Measurements on Pt3Fe (chemically disordered, Fm-3m) find a magnetic anisotropy constant of 0.006 MJ/m³ (film, uniaxial Ku, disordered by ion irradiation). Calculations on tetragonal Pt$_{3}$Fe (I4/mmm) ((001) biaxial strain, ε = -1.5%) with DFT (PBEsol) (remark: doubtful) yield a spin-orbit-induced magnetic anisotropy energy (positive for an easy axis) of -0.080 meV per atom and a volumetric magnetocrystalline anisotropy K$_{mc}$ (positive for easy axis, negative for easy plane) of -0.903 MJ/m³.

When Tb2O3 (Ia-3) is measured, the band gap is 3.8 eV (optical edge). Calculations on A-type Tb$_{2}$O$_{3}$ with HSE06 hybrid DFT (remark: doubtful) yield a calculated energy gap of 4.33 eV.

With EAM (force field), we obtain for orthorhombic Al$_{5}$Pd$_{3}$ (Pmmm) (remark: doubtful: it relaxed to a cell whose proportions differ from the given one's by over 8%) a wavenumber of the lowest-lying optical phonon at the Brillouin zone centre (negative if imaginary) of 88.99 1/cm.

With MACE-MPA-0 (machine-learned potential), we obtain for SrH4O2Br2 (C2/m) (remark: doubtful: it relaxed to a cell whose proportions differ from the given one's by over 8%; without LO-TO splitting) a highest optical phonon frequency at Γ of 3465 1/cm.

In the lab, Bi2S3 (Pnma) shows a smallest direct gap of 1.7 eV (electrodeposited film). Calculations on bismuthinite (Bi$_{2}$S$_{3}$) (pressurized to 6 GPa) with OFR2 yield a calculated direct gap E$_{g}$,dir of 1.145 eV.

With r2SCAN meta-GGA, we obtain for hexagonal InPdPtLa (P6$_{3}$mc) an atomic volume of 22.0 Å3/atom.

With SevenNet-0 (machine-learned potential), we obtain for F8 Li2 Lu1 Yb1 (#82) a heat of formation of -3.40 eV atom⁻¹.

Calculations on Pb4SrTe5 (R-3m) with r2SCAN meta-GGA yield an atomic volume of 35.6 Å3/atom.

Calculations on orthorhombic InTa$_{7}$ (Cmmm) with HSE06 hybrid DFT yield a calculated energy gap of 0.00 eV.

Calculations on Pb5SSe3Te (R3m) with r2SCAN meta-GGA yield an atomic volume of 29.9 Å3/atom.

Calculations on rhombohedral UNaO$_{4}$ (R-3m) (biaxially strained by +3.6% in the (0001) plane, cell otherwise fixed) with rVV10+SOC yield a D(E) averaged from about 0.2 eV below to about 0.2 eV above E$_{F}$ of 0.330 states/eV per atom, a strain energy E$_{s}$ of 31.33 meV per atom and a mean biaxial stress (tension positive) of 9.294 GPa.

Calculations on tetragonal ZnCu$_{2}$Ca$_{2}$O$_{2}$S$_{2}$ (I4/mmm) (biaxially strained by +3% in the (100) plane, cell otherwise fixed) with SevenNet-l3i5+D3(BJ) (machine-learned potential) yield a strain energy E$_{s}$ of 15.96 meV per atom and a mean biaxial stress (tension positive) of 5.507 GPa.

With SevenNet-0 (machine-learned potential), we obtain for Rh2O3(II)-type Fe$_{2}$O$_{3}$ ((100) biaxial strain, ε = -0.75%) a strain energy E$_{s}$ of 0.823 meV per atom and a mean biaxial stress (tension positive) of -1.659 GPa.

Calculations on hexagonal Ag$_{3}$Nb$_{4}$ (P6/mmm) with PET-MAD-S 1.6 (machine-learned potential) yield a C44 of 14.55 GPa, a Voigt-Reuss-Hill Poisson ratio ν$_{VRH}$ of 0.393, a longitudinal sound speed in the polycrystalline material of 4.120 km/s, a polycrystalline transverse sound velocity of 1.730 km/s and a θ$_{D}$^el of 223.9 K.

With PET-OMat-S (machine-learned potential), we obtain for orthorhombic GaRu$_{2}$YC (Cmcm) an arithmetic mean of the Voigt and Reuss shear moduli of 47.67 GPa, a Hill-averaged Young's modulus of 129.3 GPa, a Voigt-Reuss-Hill Poisson ratio ν$_{VRH}$ of 0.357, a longitudinal sound speed in the polycrystalline material of 5.241 km/s, a polycrystalline transverse sound velocity of 2.473 km/s and a θ$_{D}$^el of 329.6 K.

Experimentally, unstrained C9H9NO2 (P-1) has a volume of 9.20 Å³/atom (150 K, diffraction). With rVV10, we obtain for triclinic C$_{9}$H$_{9}$NO$_{2}$ (P-1) ((001) biaxial strain, ε = +1.2%) an atomic volume of 8.9 Å3/atom.

With DFT-LDA, we obtain for monoclinic Ca$_{2}$Ge$_{4}$Se$_{3}$S$_{3}$ (P2/m) an atomic volume of 21.3 Å3/atom.

Calculations on orthorhombic RuNbO$_{4}$ (Cmmm) with PBEsol+SOC yield a calculated energy gap of 0.00 eV.

With PET-OMat-S+D3(BJ) (machine-learned potential), we obtain for hexagonal Ba$_{3}$As$_{2}$N (P-62m) (remark: without LO-TO splitting) a highest optical phonon frequency at Γ of 764 1/cm.

Calculations on IrNi5 (Cmmm) (on the lattice of CoNi5) with DFT (PBEsol) yield a total magnetic moment per atom of 0.25 Bohr magnetons per atom.

With DFT (PBEsol), we obtain for tetragonal CdBe$_{4}$Te$_{5}$ (I-4m2) a bulk elastic modulus of 56 GPa.

With HSE06 hybrid DFT, we obtain for rhombohedral AlPtSr$_{2}$ (R3m) ((0001) biaxial strain, ε = -1.2%) a D(E) averaged from about 0.2 eV below to about 0.2 eV above E$_{F}$ of 0.659 states/eV per atom, a Fermi velocity averaged over the Fermi surface of 5.243 10⁵ m/s, a strain energy E$_{s}$ of 2.669 meV per atom and a mean biaxial stress (tension positive) of -0.918 GPa.

With r2SCAN meta-GGA, we obtain for tetragonal Pb$_{2}$AgCa (P4/nmm) (remark: doubtful) a D(E) averaged from about 0.2 eV below to about 0.2 eV above E$_{F}$ of 0.492 states/eV per atom.

Calculations on SiPd2 (I4/mmm) (+3.38% shear strain between [100] and [001]) with DFT (PBEsol) (remark: doubtful) yield a Fermi velocity averaged over the Fermi surface of 7.884 10⁵ m/s.